compound; symmetry; case; theory; volume [A^3/atom]; experiment
calcia; -; P = 0.5 GPa; r2SCAN+D4; 13.6; CaO (Fm-3m) at ambient pressure: volume = 13.92 Å³/atom (300 K, diffraction)
SrZn₂Sb₂; P3̄m1; ε_[112̄0] = +3%, uniaxial; SevenNet-l3i5 (machine-learned potential); 28.2; unstrained SrZn2Sb2 (P-3m1): volume = 27.06 Å³/atom (diffraction)
SrSc₂ZrO₆; P2₁/c; -; MACE-MPA-0 (machine-learned potential); 15.2; -
CuIn; P4/mmm; P4/mmm starting geometry; DFT (PBE); 17.8; -
Ti3SiO8; C2/m; -; SevenNet-0 (machine-learned potential); 10.0; -
TaVN2; P-6m2; P-6m2 order with 33% unlike pairs; r2SCAN meta-GGA; 11.4; -
Al₂PAs; R3m; -; PET-OMat-S+D3(BJ) (machine-learned potential); 21.5; -
α-diplatinum silicide; -; under biaxial strain of +3.6% in the (110) plane; WC; 16.3; unstrained Pt2Si (I4/mmm): volume = 15.49 Å³/atom (diffraction)